PET-OMat-S (machine-learned potential) gives MnPt5Ni6 (No. 123) ((001) in-plane biaxial strain of +2%, no out-of-plane cell relaxation) an energy relative to the unstrained cell of 14.09 meV/atom and a mean in-plane stress, positive in tension of 8.171 GPa.

r²SCAN gives Sn2Si4C3Ge3 (No. 156) (uniaxial strain ε = +1.6% along [1-100]) a density of states within about 0.4 eV of the Fermi level of 0.154 states/eV per atom.

PET-OMat-S (machine-learned potential) gives Cr3Si-type Mo3Os (ε_biax = +2.4% in the (001) plane) (remark: without LO-TO splitting) a highest zone-center phonon of 251 cm-1.

DFT-LDA gives ZrTiSiGe (No. 6) (at 6 GPa) a volume of 15.5 Å³/atom.

EAM (force field) gives TiAl (No. 187) (ε_biax = +1% in the (0001) plane) a lowest optical phonon at the zone centre (negative if imaginary) of 181.8 cm⁻¹.

WC predicts that W3GeSi5 (No. 42) (uniaxial strain ε = -1% along [001]) has a theoretical band gap of 0.00 eV.

HSE06@PBE predicts that laffittite (AgHgAsS3) has a theoretical smallest direct gap of 2.216 eV. As measured, it has a band gap of 1.9 eV (powder).

GGA-PBE predicts that Mn2AlP3 (No. 187) (at 9 GPa) has a theoretical band gap of 0.00 eV.

PET-MAD-S 1.6 (machine-learned potential) gives an ultrathin sheet of Bi2Te2Se a lowest optical phonon at the zone centre (negative if imaginary) of 32.94 cm⁻¹.

PET-MAD-S 1.6 (machine-learned potential) gives ZrMoCN (No. 164) (ε_biax = +3% in the (0001) plane) an energy relative to the unstrained cell of 27.20 meV/atom and a mean in-plane stress, positive in tension of 12.55 GPa.

GGA-PBE gives NaLiTaNbO6 (No. 146) a lattice constant a of 5.382 Å, a lattice constant c of 13.92 Å, a density of 5.704 g/cm³ and a mean distance to the nearest neighbour of 1.978 Å.

GLLB-SC gives Sb2SSeTe (No. 160) (ε_biax = +0.75% in the (0001) plane) (remark: doubtful) a hole mass (harmonic mean over directions) of 0.784 m_e.

GGA-PBE predicts that α-Sn (Fd-3m) has a volume of 36.5 Å³/atom. Experimentally, it has a volume of 34.19 Å³/atom (diffraction).

GGA-PBE gives Zn2AsH (P4/mmm) a density of states within about 0.2 eV of the Fermi level of 0.255 states/eV per atom, a mean Fermi velocity of 8.543 10⁵ m/s, a shear modulus (Hill average) of 25.98 GPa, a Young's modulus (Hill average) of 70.07 GPa, an elastic constant C11 of 103.5 GPa and an elastic constant C12 of 80.06 GPa.

GGA-PBE gives FeCoB2 (No. 11) (ε_biax = +1.6% in the (001) plane) a theoretical band gap of 0.00 eV.

GGA-PBE gives GeSi3O8 (No. 12) a theoretical smallest direct gap of 3.900 eV.